r2SCAN gives monoclinic Ge₂N₈PbSi₃ (Pm) a volumetric mass density of 5.373 g/cm^3, a mean nearest-neighbour distance of 1.782 angstrom, a unit-cell edge length a of 7.846 angstrom, a lattice parameter b of 3.051 angstrom, a lattice parameter c of 8.023 angstrom and a conventional unit cell angle β of 118.0 degrees.

r2SCAN predicts that tetragonal FeGaY (P4/nmm) (+2% biaxial strain parallel to (110)) has a (110) out-of-plane strain of -0.848 %.

PBEsol predicts that Rb3O4F (I4/mmm) has a density of electronic states g(E) within roughly 0.2 eV on either side of the Fermi level of 1.360 states/eV per atom.

HSE06 gives trigonal AlIn₅N₄P₂ (P3m1) (uniaxial strain ∥ [112̄0]: +2%) a computed band gap of 0.0 eV.

HSE06+D3(BJ) predicts that C14H9I (Pnma) (at 6 GPa) (remark: doubtful: the cell isn't fully relaxed) has a computed band gap of 2.9 eV.

PBEsol gives tetragonal cesium tetrachloromanganate(II) (I4/mmm) (remark: not the ground state; doubtful) a me* of 1.28 m_0.

r2SCAN+D3(BJ) predicts that monoclinic ordered GaSe₀.₂₅S₀.₇₅ (C2/m) (44% unlike-species pairs, C2/m ordering) has an energy per atom referenced to the Cm atomic arrangement of -1.225 meV atom⁻¹.

BEEF-vdW gives tetragonal Ag₈In (I4/mmm) a V/N of 19 Å³/atom.

r2SCAN+rVV10 gives 1T-tin(IV) selenide (+1.5% biaxial strain parallel to (101̄0)) a me* of 0.35 m_0. Measurements on SnSe2 (P-3m1) find an electron mass of 0.4 m_e (single crystal, effective mass, n-type, uncertainty 0.2).

MACE-MPA-0 (machine-learned potential) predicts that orthorhombic HNiS₂ (Pmn2₁) (remark: doubtful: it includes the strain energy of another functional's geometry) has a ΔEf of -0.2 eV atom⁻¹.

SevenNet-l3i5 (machine-learned potential) gives B2 CoFe (Pm3̄m) a ΔEf of 0.0 eV atom⁻¹.

PBEsol gives monoclinic Co₄GaY₄ (C2/m) a Debye temperature from elastic constants of 270.8 K.

r2SCAN gives tetragonal ordered AlAs₀.₂Sb₀.₈ (I4̄) a hole conductivity effective mass (directional harmonic mean) of 0.215 m_0, an isotropic shear modulus μ (Hill approximation) of 34.63 GPa, a polycrystalline Young's modulus (Hill) of 86.97 GPa, an elastic tensor component C11 of 98.66 GPa and an elastic tensor component C12 of 36.02 GPa.

optB88-vdW predicts that monoclinic H₄Pb (C2/c) (under an applied pressure of 1 GPa) has a V/N of 14 Å³/atom.

LDA predicts that tetragonal NPuTe (P4/nmm) has a ΔEf of -1.4 eV atom⁻¹.

r2SCAN+SOC gives cubic CrMnMo₂ (Fm3̄m) a density of electronic states g(E) within roughly 0.2 eV on either side of the Fermi level of 0.922 states/eV per atom.

revTPSS gives hexagonal hafnium mononitride (P6₃/mmc) (relaxed from P63/mmc) (remark: doubtful) a ⟨vF⟩ of 5.144 10⁵ m/s.

HSE06 gives LiNbO3-type zinc metastannate a computed band gap of 3.2 eV. Experimentally, it has a band gap of 3.4 eV.

HSE06 gives HfCoNiSi3 (R3m) (+1.5% biaxial strain in the (0001) plane) a computed band gap of 0.0 eV.

HSE06 gives rhombohedral AlN₅Zr₄ (R3̄m) a computed band gap of 0.0 eV.

HSE06 gives tetragonal Mg₂S₄SeZn₃ (I4̄m2) a computed band gap of 3.6 eV.

optB86b-vdW gives SnSHCl (R3m) a density of electronic states g(E) within roughly 0.2 eV on either side of the Fermi level of 0.208 states/eV per atom and a ⟨vF⟩ of 2.016 10⁵ m/s.

TASK predicts that monoclinic C₈H₆N₂S₆ (P2₁/c) (under an applied pressure of 1.5 GPa) has a hole conductivity effective mass (directional harmonic mean) of 1.051 m_0.

HSE06 gives Sr2HfNiO6 (P4/mmm) (-2.25% biaxial strain in the (110) plane, other dimensions held) a total magnetic moment per atom of 0.0 μB per atom.

r2SCAN gives cubic lithium gallium nitride (Ia3̄) (-3% biaxial strain parallel to (110), zero out-of-plane strain) a hole conductivity effective mass (directional harmonic mean) of 0.747 m_0, a strain energy Es of 15.54 meV atom⁻¹ and a half-trace of the in-plane stress tensor (compression negative) of -9.797 GPa.

MACE-MPA-0 (machine-learned potential) predicts that cubic CdPtSn (F4̄3m) (using the MgPtSn cell parameters) has an isotropic shear modulus μ (Hill approximation) of 20.28 GPa, a polycrystalline Young's modulus (Hill) of 57.09 GPa, an elastic tensor component C11 of 127.6 GPa, an elastic tensor component C12 of 90.79 GPa, an elastic tensor component C44 of 21.63 GPa and a νH of 0.408.

HSE06 predicts that PbZrO3 (Amm2) (-1.5% uniaxial strain along [001]) has a V/N of 14 Å³/atom. Experiment gives unstrained PbZrO3 (Amm2) a volume of 14.36 Å³/atom (diffraction).

HSE06 gives orthorhombic ordered Na₀.₇₅Li₀.₂₅O (Amm2) a ΔEf of -1.1 eV atom⁻¹.

r2SCAN predicts that tetragonal Nb₁₂Ta₂Ti (I4/m) (uniaxial strain ∥ [001]: -2.25%) has a V/N of 18 Å³/atom.

r2SCAN predicts that perovskite FeTiO3 (Pnma) (remark: not the ground state) has a V/N of 10 Å³/atom. When FeTiO3 (R-3) is measured, the volume is 10.53 Å³/atom (diffraction).

PBEsol predicts that tetragonal cadmium aluminate (P4̄2m) (remark: without LO-TO splitting) has a highest-frequency Γ mode without LO–TO splitting of 724 cm-1.

MGGAC predicts that SrHfN2O8 (P-3) (remark: doubtful) has a hole conductivity effective mass (directional harmonic mean) of 1.777 m_0.